First-principles data

ScSbSe2Te (R3m)
functional: MACE-MPA-0+D3(BJ) (machine-learned potential)
bulk modulus: 33 GPa

Sc₅AlN₆ (No. 187)
functional: PET-OMAD-S+D3(BJ) (machine-learned potential)
bulk modulus: 176 GPa

GaAlNP (No. 156)
functional: SevenNet-l3i5 (machine-learned potential)
bulk modulus: 96 GPa

WMo₃N₄ (No. 10)
functional: DFT (PBE)
bulk modulus: 358 GPa

Mn6SiGeC2 (P4/mmm)
functional: MACE-MPA-0 (machine-learned potential)
bulk modulus: 110 GPa

rock-salt BaSe (Fm-3m)
functional: rSCAN
bulk modulus: 39 GPa
observed: bulk modulus = 43 GPa (high-pressure x-ray diffraction)

Pd3Fe (Pmmn)
functional: MACE-MPA-0 (machine-learned potential)
bulk modulus: 165 GPa
observed: Pd3Fe (atomically ordered cubic (Cu3Au type), Pm-3m): bulk modulus = 188 GPa (single crystal, high-pressure single-crystal neutron diffraction)

WTaTe₄ (No. 187)
functional: rev-vdW-DF2
bulk modulus: 39 GPa

Fe₃PbSn (No. 166)
functional: SevenNet-l3i5 (machine-learned potential)
bulk modulus: 90 GPa

Ta₂NbN₃ (No. 174)
functional: MACE-MPA-0 (machine-learned potential)
bulk modulus: 362 GPa

rutile HfO₂
functional: MACE-MPA-0 (machine-learned potential)
bulk modulus: 211 GPa
observed: HfO2 (PbCl2 type, Pnma): bulk modulus = 340 GPa

NaLiCl₂ (No. 123)
functional: DFT (PBE)
bulk modulus: 27 GPa

VFeB₈ (No. 10)
functional: MACE-MPA-0 (machine-learned potential)
bulk modulus: 286 GPa

Sc2GaN3 (P3m1), on the lattice of In2GaN3
functional: MACE-MPA-0 (machine-learned potential)
bulk modulus: 93 GPa

rocksalt PbSe
functional: DFT (PBEsol)
bulk modulus: 54 GPa
observed: bulk modulus = 54 GPa (clausthalite)

NaInI₄ (No. 156)
functional: PBE+D3(BJ)
bulk modulus: 22 GPa